Simulation summary

Sc2IrAg in P4/mmm
functional: r²SCAN
volume: 17.9 Å³/atom

La3AsPSe in C2/c
functional: HSE06
volume: 28.3 Å³/atom

In2GaAlN4 in P3m1
functional: BEEF-vdW
volume: 13.7 Å³/atom

Heusler MnPd2Ge in Fm-3m
functional: optPBE-vdW
volume: 15.2 Å³/atom

full-Heusler TaFe$_2$Al in Fm-3m, #225, at 16 GPa
functional: EAM (force field)
volume: 12.5 Å³/atom

Al1 As2 Ga2 P1 in I-4m2, #119, +1% uniaxial strain along [100]
functional: GFN1-xTB (tight binding)
volume: 22.8 Å³/atom

Cu1 Ta1 Zn2 in P4/mmm, #123
functional: r²SCAN-L
volume: 14.3 Å³/atom

Be2 S1 Se4 Zn3 in R3m, #160, at 6 GPa
functional: r²SCAN+rVV10
volume: 18.3 Å³/atom

Ga6 In2 S1 Se7 in P3m1, #156, +1% biaxial strain in the (0001) plane
functional: rVV10
volume: 26.8 Å³/atom

Cu4 O1 S3 in I-42m, #121
functional: r²SCAN
volume: 15.7 Å³/atom

boron phosphide (BP) in Fmm2, #42
functional: vdW-DF3-opt2
volume: 16.3 Å³/atom
experiment: BP (F-43m): volume = 11.68 Å³/atom (diffraction)

Ag2 Cd1 Se4 Sn1 in Pm, #6
functional: PET-OMAD-S (machine-learned potential)
volume: 27.3 Å³/atom

Co1 Cu1 Ni1 Sn2 in P3m1, #156
functional: LDA
volume: 15.1 Å³/atom

Cd1 Pt3 in Pm-3m, #221
functional: r²SCAN
volume: 16.1 Å³/atom

Al1 Ge2 Sb1 in I-42d, #122, -0.8% biaxial strain in the (001) plane
functional: optB86b-vdW
volume: 26.9 Å³/atom

ordered WSi$_{0.5}$Ge$_{0.5}$ in Cmmm, #65
functional: OFR2
volume: 14.8 Å³/atom

B5 In2 N6 P1 in R3m, #160
functional: HSE12s
volume: 9.1 Å³/atom

ordered Ti$_{0.5}$Zr$_{0.5}$ in I4/mmm, #139
functional: SG4
volume: 19.4 Å³/atom

Pt5 Rh1 in P2/m, #10
functional: HSE06
volume: 14.9 Å³/atom

As2 Ga4 In1 P3 in R3m, #160, +0.5% uniaxial strain along [11-20]
functional: GFN1-xTB (tight binding)
volume: 23.5 Å³/atom

pyrite-type GeN2 in Pa-3, +1% biaxial strain in the (001) plane
functional: SevenNet-l3i5+D3(BJ) (machine-learned potential)
volume: 8.9 Å³/atom

BaCaZn2Ge2 in P-3m1
functional: MACE-MPA-0 (machine-learned potential)
volume: 24.6 Å³/atom

tin telluride (SnTe) in Pnma, #62, at 4 GPa
functional: rVV10
volume: 30.2 Å³/atom
experiment: SnTe (Fm-3m) at ambient pressure: volume = 31.45 Å³/atom (diffraction)

delta′-niobium nitride in P6$_3$/mmc, #194, -0.5% biaxial strain in the (11-20) plane
functional: PBEsol
volume: 10.4 Å³/atom
experiment: unstrained NbN (P63/mmc): volume = 10.55 Å³/atom (diffraction)

Pb7 Si3 in R3m, #160
functional: HISS
volume: 33.7 Å³/atom

L12 TiRh$_3$, +1.5% uniaxial strain along [111]
functional: PBEsol
volume: 13.8 Å³/atom
experiment: unstrained TiRh3 (Pm-3m): volume = 13.96 Å³/atom (diffraction)

Au1 Bi1 O6 Sr2 in C2/m, #12, +0.8% biaxial strain in the (010) plane
functional: r²SCAN
volume: 15.3 Å³/atom

Co1 Nb1 P1 in P-62m, #189
functional: MACE-MPA-0 (machine-learned potential)
volume: 12.8 Å³/atom

Al5 Cu1 Pt2 in Pm, #6
functional: PBEsol
volume: 14.6 Å³/atom

Al1 Ga1 In6 Sb8 in R3m, #160
functional: PET-OMAD-S (machine-learned potential)
volume: 33.1 Å³/atom

Al1 As3 Bi3 In5 in P3m1, #156
functional: PET-MAD-S 1.6 (machine-learned potential)
volume: 32.2 Å³/atom

Al2 In3 P4 Sb1 in R3m, #160, +1.5% biaxial strain in the (0001) plane
functional: PBEsol
volume: 25.4 Å³/atom